Computed values

TiS (P63/mmc) (+0.75% biaxial strain in the (0001) plane) was studied in PW91, where its electronic DOS in a window of about ±0.2 eV centered on the Fermi energy equals 0.607 states/eV per atom and its average electron speed at the Fermi level equals 2.762 10⁵ m/s.
SnGaCu6 (Pmm2) (under biaxial strain of -0.8% in the (001) plane) was studied in GGA-PBEsol (remark: doubtful: the k-mesh, or the interpolation on it, may be too coarse), where its electronic DOS in a window of about ±0.2 eV centered on the Fermi energy equals 0.275 states/eV per atom.
Within LAK, Pb3CGe2 (P3m1) is found to have an electronic DOS in a window of about ±0.2 eV centered on the Fermi energy of 0.232 states/eV per atom.
Within GGA-PBE, orthorhombic FeTe2 is found to have an electronic DOS in a window of about ±0.2 eV centered on the Fermi energy of 0.106 states/eV per atom.
CuKH3 (Pm-3m) (in the KCrH3 lattice) was studied in LDA (VWN) (remark: doubtful), where its electronic DOS in a window of about ±0.2 eV centered on the Fermi energy equals 0.154 states/eV per atom.
Within PBEsol+SOC, a sheet of Pt3Te2 (in-plane strain: +2%, biaxial) (remark: doubtful) is found to have an electronic DOS in a window of about ±0.2 eV centered on the Fermi energy of 0.392 states/eV per atom.
Within GGA-PBE, MoZrN2 (P-6m2) (under biaxial strain of +1% in the (0001) plane) is found to have an electronic DOS in a window of about ±0.2 eV centered on the Fermi energy of 0.263 states/eV per atom, an average electron speed at the Fermi level of 2.264 10⁵ m/s, a ΔE vs. the undeformed cell of 3.759 meV atom⁻¹ and a mean in-plane normal stress in the tension-positive convention of 5.357 GPa.
ordered NbAs0.5P0.5 (Imm2) (+1.6% biaxial strain in (001), no Poisson relaxation) was studied in TPSS (remark: doubtful), where its electronic DOS in a window of about ±0.2 eV centered on the Fermi energy equals 0.171 states/eV per atom and its average electron speed at the Fermi level equals 3.123 10⁵ m/s.
Within rev-vdW-DF2, Al2SrSi2 (P-3m1) is found to have an electronic DOS in a window of about ±0.2 eV centered on the Fermi energy of 0.133 states/eV per atom.
Within LDA, CaCu5-type LaCo5 (P6/mmm) is found to have an electronic DOS in a window of about ±0.2 eV centered on the Fermi energy of 1.690 states/eV per atom, an electron spin polarization in an energy window around EF of -70.78 % and a maximum spin magnetic moment on a single atom of 1.400 Bohr magnetons. Experimentally, it has an ordered moment of 1.76 μB (for Co, 293 K, time-of-flight neutron powder diffraction).
InTlBi2 (P3m1) was studied in WC (remark: doubtful), where its electronic DOS in a window of about ±0.2 eV centered on the Fermi energy equals 0.105 states/eV per atom.
NbTiO4 (P4/mmm) was studied in WC, where its electronic DOS in a window of about ±0.2 eV centered on the Fermi energy equals 0.624 states/eV per atom, its electron spin polarization in an energy window around EF equals 90.82 % and its maximum spin magnetic moment on a single atom equals 0.426 Bohr magnetons.
Within GGA-PBE, a sheet of MoSnS4 is found to have an electronic DOS in a window of about ±0.2 eV centered on the Fermi energy of 0.409 states/eV per atom.
Zr2HfMg (Pmm2) (at a pressure of 8 GPa) was studied in LDA, where its electronic DOS in a window of about ±0.2 eV centered on the Fermi energy equals 1.039 states/eV per atom.
Within GGA-PBEsol, CoAgAl2 (P4/mmm) is found to have an electronic DOS in a window of about ±0.2 eV centered on the Fermi energy of 0.346 states/eV per atom, an average electron speed at the Fermi level of 6.424 10⁵ m/s, an electron spin polarization in an energy window around EF of 6.04 %, a GH of 61.08 GPa, a VRH-averaged elastic modulus E of 159.5 GPa and an elastic modulus C11 of 237.2 GPa.
Within AM05, WC (P63mc) (+2% biaxial strain in (0001), no Poisson relaxation) is found to have an electronic DOS in a window of about ±0.2 eV centered on the Fermi energy of 0.477 states/eV per atom.